First-principles data

compound  symmetry  system  theory  result  experiment
defect chalcopyrite ZnGa2Se4  -  -  Pollmann-Büttner model on r²SCAN, with the ions' screening  binding energy of the direct exciton including lattice screening 0.0201 eV; exciton radius for the direct transition with phonon screening 35.7 Å  -
RbNa2Nb3O9  P3c1  -  r²SCAN+rVV10  total (electronic + ionic) dielectric constant 41.6  -
K3LuSi2O6(OH)2  P-1, no. 2  -  r2SCAN  calculated density 3.76 g/cc; decomposition energy ΔE_d (compound minus competing phases) -3 meV/atom; cohesive energy per atom 5.31 eV per atom  -
K2S3  Cmc2_1, no. 36  -  r²SCAN+rVV10  maximum electromechanical coupling coefficient k_t² 0.6 %; maximum longitudinal piezoelectric coefficient d_33 3.7 pC/N; largest e_33 over all crystal orientations 0.12 C/m²; largest g_33 over all crystal orientations 61.5 mV m/N; hydrostatic piezoelectric strain constant 2.5 pC/N; highest piezoelectric charge constant in shear 11.1 pC/N  -
NaCrSnS4  Pm, no. 6  -  r²SCAN, averaged at 300 K  average hole effective mass 1.16 m0  -
CdZn(SCN)4  C2, no. 5  -  r2SCAN  V/N 30.4 Å³ per atom  -
RbAgCd4As2  R-3m, no. 166  -  r2SCAN  formation enthalpy -0.26 eV per atom  -
NaMgPO4  I-4, no. 82  -  r2SCAN  total (electronic + ionic) dielectric constant 4.6  -
Na5BiO5  C2/m, no. 12  -  r2SCAN  calculated density 4.44 g/cc; decomposition energy ΔE_d (compound minus competing phases) -23 meV/atom; cohesive energy per atom 3.50 eV per atom  -
LiAl(CN2)2  C2/m, no. 12  -  HSE06, of the electrons alone, at long wavelengths  linear birefringence 0.577; real part of the refractive index 1.841  -
α-HfNBr  -  -  HSE06+D3  formation enthalpy -1.82 eV per atom  -
KSb5S8  Pc, no. 7  -  HSE06  computed bandgap 2.20 eV  optical gap = 1.82 eV (crystalline)
Mg3ONBr  R3m, no. 160  -  HSE06  computed bandgap 2.93 eV  -
Li2Pt3B  P4332  -  r2SCAN  calculated density 12.95 g/cc; decomposition energy ΔE_d (compound minus competing phases) -3 meV/atom; cohesive energy per atom 5.00 eV per atom; density of states at the Fermi level 0.30 per eV per atom  -
ZrTi2S6  P21/m  -  derived from perturbation theory for the dielectric response (r²SCAN)  largest principal refractive index 3.89; largest principal component of the Born dynamical charge on zirconium 8.92 e  -
CsAs3O5  P2_1/c, no. 14  -  r²SCAN+rVV10  formation enthalpy -1.47 eV per atom  -
CsAuSe2  P4/mbm  -  HSE06  computed minimum vertical gap between the valence and conduction bands 2.10 eV; computed SOC-corrected band gap 1.71 eV  -
MoAl12  Im-3, no. 204  -  PBEsol, at 300 K with vibrations  V(300 K) from PBEsol including phonons 16.68 Å³ per atom  -
NdRe4Si2  Cmmm, no. 65  -  PBEsol, Reuss's bound at 300 K  Reuss-averaged bulk modulus at room temperature (PBEsol) 183 GPa  -
B2TeO6  P2_1/c, no. 14  -  HSE06  computed minimum vertical gap between the valence and conduction bands 5.52 eV  -
CaMgIn4  P4/mmm, no. 123  -  r²SCAN, from the optical spectrum  plasma frequency of the conduction electrons 6.50 eV  -
YbAuIn  P-62m, no. 189  -  r2SCAN  V/N 23.0 Å³ per atom  volume = 23.02 Å³/atom (diffraction)
SrPbI4  P2/c, no. 13  -  r2SCAN  high-frequency dielectric constant ε_∞ (r2SCAN) 4.75  -
SrAgAu4  F-43m, no. 216  -  isotropic Eliashberg theory in PBEsol  isotropic Migdal–Eliashberg critical temperature 0.0 K  -
Cs2CuTiCl6  I4/mmm, no. 139  -  HSE06  formation enthalpy -1.77 eV per atom  -
ThAg2  P6/mmm, no. 191  -  PBEsol  V/N 22.0 Å³ per atom  volume = 22.65 Å³/atom (diffraction)
BiTaO4  C2/c, no. 15  temperature: 300  Boltzmann equation in PBEsol  average lattice thermal conductivity at room temperature (PBEsol) 2.86 W/m·K  -
Ti2MoFe  Fm-3m  -  r2SCAN  V/N 14.6 Å³ per atom  -
K2NiTe2  Immm  -  r²SCAN+rVV10  total (electronic + ionic) dielectric constant 9.8  -
ThS  P6_3/mmc, no. 194  -  PBEsol  magnetic moment 0.00 μ_B/atom  -
Tl2TeO3  C2  -  r²SCAN, averaged at 300 K  average hole effective mass 3.02 m0  -
LiTl2VO4  Cmc2_1, no. 36  -  r²SCAN+rVV10  magnetic moment 0.00 μ_B/atom  -